Simulation summary

trigonal LiTa4C14S8 (P3) by r2SCAN+rVV10 -> volume 13.8 Å³/atom
hexagonal Zr7Mo5C12 (P-62m) by DFT (r2SCAN) -> crystal density 7.47 g/cm^3, formation energy ΔEcp relative to the most competing phases 49 meV per atom, cohesive energy 7.24 eV atom⁻¹, electronic density of states at the Fermi level N(EF) 0.33 per eV per atom
tetragonal TiTaMo (I4mm), (110) facet by DFT (r2SCAN) -> surface energy σ 2.32 J/m²
monoclinic K2SrCu2Ge2Se6 (C2) by r2SCAN+rVV10 -> net magnetic moment μ 0.00 Bohr magnetons per atom
tetragonal Ba2MgH2Se2 (I4/mmm) by hybrid DFT (HSE06) -> net magnetic moment μ 0.00 Bohr magnetons per atom
WC-type HfS (P-6m2) by r2SCAN+rVV10 -> crystal density 10.30 g/cm^3, formation energy ΔEcp relative to the most competing phases -175 meV per atom, cohesive energy 6.62 eV atom⁻¹, electronic density of states at the Fermi level N(EF) 0.06 per eV per atom
tetragonal CsMg4P3 (P4/mmm) by r2SCAN+rVV10 -> net magnetic moment μ 0.00 Bohr magnetons per atom
tetragonal Zr2CuBi3 (P-4m2) by DFT (r2SCAN) -> B0 85 GPa
rhombohedral HfZr2WC4 (R-3m), (10-14) facet by DFT (r2SCAN) -> workfunction 3.77 eV
orthorhombic CsMgSiTe3 (Pbcn) by hybrid DFT (HSE06) -> calculated band-gap energy 2.73 eV
rhombohedral Gd2BeSiO6 (R-3) by DFT (r2SCAN) -> largest atom-resolved magnetic moment 6.87 Bohr magnetons, μ_0M_s 0.00 T, lowest energy among non-FM spin configurations, referenced to FM -2.4 meV per magnetic atom
BaPtO3 (P63cm) by DFT (r2SCAN) -> crystal density 8.15 g/cm^3, formation energy ΔEcp relative to the most competing phases -73 meV per atom, cohesive energy 4.99 eV atom⁻¹
trigonal MnGeO3(SO4) (P-3) by r2SCAN+rVV10 -> crystal density 4.30 g/cm^3, formation energy ΔEcp relative to the most competing phases 81 meV per atom, cohesive energy 4.69 eV atom⁻¹
rhombohedral YOF (R-3m) by hybrid DFT (HSE06) -> calculated Eg (direct) 6.64 eV; vs experiment: band gap = 7.2 eV (powder)
L12 PtCu3, (111) facet by DFT (r2SCAN) (remark: on (111), with the saddle 0.34 eV below the gas) -> r2SCAN activation energy for H2S dissociation from the gas phase 0.00 eV
triclinic Ag15CuTa15NbO48 (P1) by r2SCAN, averaged at 300 K, over all directions (remark: or more) -> average effective mass of holes 50.00 m_e